DFT results

| Compound | Symmetry | Functional | Result | measured |
|---|---|---|---|---|
| cubic Co | Fm-3m, cubic | DFT-LDA | DOS near EF (about ±0.4 eV) 1.297 states/eV per atom; spin polarization P close to the Fermi level -39.75 %; largest local magnetic moment (spin contribution) 1.565 μB; Drude ħω_p (rms average over x, y and z) 7.455 eV; directionally averaged resistivity–mean free path product 4.388 10⁻¹⁶ Ω m² | Co (P63/mmc): plasma energy = 3.97 eV (Drude fit by eye to infrared optical constants), product of resistivity and mean free path = 12.2 10⁻¹⁶ Ω m² (film, by Fuchs' model, Fuchs-Sondheimer fit of resistivity against thickness); Co (cubic close-packed (fcc), nanocrystalline, Fm-3m): ordered moment = 1.8 μB (film, 21.6 nm, for Co, 300 K, SQUID magnetometry) |
| hexagonal CaZnCu4 | P-6m2, hexagonal | MACE-MPA-0 (machine-learned potential) | bulk modulus 78 GPa | - |